Q: What does GGA-PBE give for AlN (F-43m) (-1.6% biaxial strain in the (001) plane)?
A: The volume is 10.5 Å3/atom.
In experiments on unstrained AlN (P63mc), the volume is 10.43 Å³/atom (diffraction).

Q: What does DFT-LDA give for NbTeF2 (P4/mmm) (+3.6% biaxial strain in the (001) plane, other dimensions held)?
A: The calculated bandgap is 0.00 eV.

Task: estimate the HSE06 hybrid DFT result for In6Se7 (P21/m) (at 3 GPa).
Answer: calculated bandgap 0.24 eV
When In6Se7 (monoclinic, In6Te7 type, P21/m) at ambient pressure is measured, the band gap is 0.34 eV (indirect).

Q: What does PBE+D3(BJ) give for Nb1 Re1 S1 Se3 (P3m1, #156)?
A: The formation energy per atom is -0.55 eV per atom.

Q: What does GGA-PBE give for a 2D sheet of S2 V1?
A: The WF is 5.48 eV.

Task: estimate the GGA-PBEsol result for Ge2 Hf5 Si6 W3 (Pmm2, #25).
Answer: mass per unit volume 11.01 g/cc, average nearest-neighbor distance ⟨d_NN⟩ 2.638 Å, lattice constant a 3.213 Å, unit-cell edge length b 8.109 Å, unit cell dimension c 10.18 Å and Hf-site bond length averaged over the 12 nearest neighbours 2.913 Å

Q: What does MACE-MPA-0 (machine-learned potential) give for ZnMnTe2 (C2/m)?
A: The volume is 24.2 Å3/atom.

Task: estimate the HSE06 hybrid DFT result for Cd3HgSe4 (R-3m).
Answer: calculated bandgap 0.00 eV